DFT results

r2SCAN+SOC run on Li2ZnSiS2Te2 (C2) finished: average volume per atom = 23.4 Å^3/atom
MACE-MPA-0+D3(BJ) (machine-learned potential) run on rhombohedral STO (SrTiO3) (No. 161) finished: average volume per atom = 12.0 Å^3/atom; vs measured: SrTiO3 (Pm-3m): volume 11.85 Å³/atom (diffraction)
vdW-DF3-opt2 run on tetragonal YInO2S (No. 99) finished: average volume per atom = 17.7 Å^3/atom
PBEsol run on orthorhombic Sc2CuAl (No. 38) finished: average volume per atom = 18.5 Å^3/atom
HSE06 run on orthorhombic Ba2SrAu (No. 38) finished: average volume per atom = 49.3 Å^3/atom
PBEsol+SOC run on orthorhombic InAl3AsBi3 (No. 38) finished: average volume per atom = 31.0 Å^3/atom
PBEsol run on trigonal B2Al4AsSb5 (No. 156) finished: average volume per atom = 24.3 Å^3/atom
vdW-DF2 run on orthorhombic GaAlB2Sb4 (No. 38) finished: average volume per atom = 25.8 Å^3/atom